Calculated properties

When Ti10B5CSi4 (Pm) (-0.5% uniaxial strain along [100]) is calculated with r2SCAN+D3(BJ), the mean atomic volume is 13 Å³/atom.
We ran DFT (LDA) on tetragonal Co5GePb (P4/mmm) and found that its mean atomic volume is 13 Å³/atom.
We ran DFT-PBEsol on monoclinic indium sesquioxide (In2O3) (C2/m) (external pressure of 4 GPa) and found that its mean atomic volume is 12 Å³/atom. Measurements on In2O3 (R-3c) at ambient pressure find a volume of 12.61 Å³/atom (diffraction).
We ran DFT-PBEsol on monoclinic Pb5SnTe6 (C2/m) and found that its mean atomic volume is 33 Å³/atom.
We ran optB88-vdW on tetragonal ordered Hf0.8Zr0.2Ag (P4/mmm) and found that its mean atomic volume is 20 Å³/atom.
When trigonal AgAuPd2Sn4 (P-3m1) (+1% uniaxial deformation along [0001]) is calculated with DFT-r2SCAN, the mean atomic volume is 21 Å³/atom.
We ran MACE-MPA-0 (machine-learned potential) on Sm-type metallic lithium and found that its mean atomic volume is 20 Å³/atom. When it is measured, the volume is 21.06 Å³/atom (20 K, diffraction).
We ran DFT-PBEsol on tetragonal PdPt5Ta4 (P4/mmm) (+3% uniaxial deformation along [100]) and found that its mean atomic volume is 16 Å³/atom.
When rhombohedral GaMg2O6Pt (R3) is calculated with SG4, the mean atomic volume is 10 Å³/atom.
We ran rev-vdW-DF2 on cubic carbon dioxide (CO2) (Fm-3m) (external pressure of 4 GPa) and found that its mean atomic volume is 7 Å³/atom. In experiments on CO2 (Pa-3) at ambient pressure, the volume is 14.82 Å³/atom (150 K, diffraction).
We ran DFT-r2SCAN on trigonal BeCd5S6 (P3m1) and found that its mean atomic volume is 24 Å³/atom.
When tetragonal Mg2Sc2Ti (I4/mmm) is calculated with DFT-PBEsol, the mean atomic volume is 21 Å³/atom.